DFT results

* Cs2GeCl6, (111) film, about 11 Å thick, with Cu for the outermost Cs: HSE06 computed Eg 1.23 eV
* InGaO3 (R-3, #148): HSE06@PBE computed Eg 3.29 eV [experiment: InGaO3 (β-Ga2O3 type, C2/m): band gap 3.3 eV (approximate)]
* ReSSe (R3m, #160), sheet, 5 layers: PBE+D3(BJ) computed Eg 0.00 eV [experiment: bulk ReSSe (alloy, P-1): optical gap 1.39 eV (exciton peak in optical absorption)]
* MgZnCd4O6 (Cm, #8): HSE03 computed Eg 1.55 eV
* SnWO5 (Pmc2_1, #26): RPBE computed Eg 0.80 eV
* anatase HfO2 (I4_1/amd, #141): PBE computed Eg 4.63 eV [experiment: HfO2 (monoclinic, P21/c): band gap 5.7 eV]
* Cu3Pt (Pm-3m), (111) surface, 6.5 Å film: PW91 computed Eg 0.00 eV [experiment: bulk Cu3Pt (ordered L1_2, Pm-3m): band gap 0 eV (metallic, no gap)]
* ScIn3Al2N6 (Cm, #8): HSE03 computed Eg 2.04 eV